Simulation summary

Crystal & Space group & System & Functional & Volume [Å³ per atom] & measured \\
\hline
O4 S2 Th3 & P4/nmm, No. 129 & - & r2SCAN+rVV10 & 16.6 & - \\
O6 Sc1 Y3 & R-3, No. 148 & - & PBE & 14.3 & - \\
Sr2CoTiO6 & P4/mbm & - & r2SCAN & 11.4 & - \\
Ag1 Cs1 Hg1 Se2 & Cmme, No. 67 & - & r2SCAN & 29.7 & - \\
Gd2 In1 & P6$_3$/mmc, No. 194 & - & r2SCAN+rVV10 & 28.4 & volume 28.57 Å³/atom (diffraction) \\
MnRhAs & Pnma & - & r2SCAN & 15.1 & MnRhAs (P-62m): volume 15.02 Å³/atom (diffraction) \\
Be1 Cu1 Mn2 & P4/nmm, No. 129 & - & r2SCAN+rVV10 & 11.8 & - \\
Ac1 Ba2 Nb1 O6 & P2$_1$, No. 4 & - & r2SCAN & 16.9 & - \\
Cr2 Mn1 O6 & P4$_2$/mnm, No. 136 & - & r2SCAN & 9.3 & - \\
Ca1 Cu2 Mg1 P2 & P-3m1, No. 164 & - & r2SCAN & 16.7 & - \\
Fe2 K1 O5 Sb1 & P3, No. 143 & - & r2SCAN+U & 15.4 & - \\
ErCl$_3$ (erbium chloride) & Cmcm, No. 63 & - & r2SCAN & 24.4 & - \\
Co4 Fe7 Si5 & I-42m, No. 121 & - & r2SCAN & 10.6 & - \\
BaMgF$_4$ (barium magnesium fluoride) & Cmc2$_1$, No. 36 & - & r2SCAN & 14.5 & volume 14.53 Å³/atom (250 K, diffraction) \\
CrP4 & C2/c & - & PBE & 15.0 & - \\
Co4 S5 Zn1 & R3m, No. 160 & - & r2SCAN+rVV10 & 18.1 & - \\
KSnSbI6 & P312 & - & r2SCAN+rVV10 & 44.4 & - \\
HfTiN2 & I41/amd & - & r2SCAN & 10.7 & - \\
Ag2CO3 & C2/c & - & optB86b-vdW & 12.8 & Ag2CO3 (P21/m): volume 12.57 Å³/atom (diffraction) \\
CsCl (cesium chloride) & P6$_3$/mmc, No. 194 & - & PBE & 54.1 & CsCl (Pm-3m): volume 35.04 Å³/atom (diffraction) \\
LuY3O6 & R-3 & - & r2SCAN & 14.7 & - \\
Br7 Cl4 Cu4 Rb4 & P4/mmm, No. 123 & no spin & r2SCAN+rVV10 & 26.6 & - \\
Li2NpN2 & P-3m1 & - & r2SCAN & 11.7 & - \\
As1 Au1 F8 & P-1, No. 2 & - & r2SCAN+D4 & 14.0 & - \\
Be1 Co2 V1 & Fm-3m, No. 225 & - & r2SCAN & 10.3 & - \\
K2AgAuO4 & Amm2 & - & r2SCAN & 18.9 & - \\
Co1 Fe1 Mn1 Ni1 & F-43m, No. 216 & - & r2SCAN & 11.9 & - \\
Rb2NaScAs2O6 & P-3m1 & - & r2SCAN & 15.9 & - \\
Lu3 N4 Y1 & P4/mmm, No. 123 & - & r2SCAN & 13.6 & - \\
Tl2SiXeF6 & I4/mmm & - & r2SCAN & 19.4 & - \\
ScTiNi2Si2 & Pmn21 & - & r2SCAN & 13.8 & - \\
Ac2 Cr1 Mo1 O6 & P2$_1$/c, No. 14 & - & r2SCAN+U & 13.2 & - \\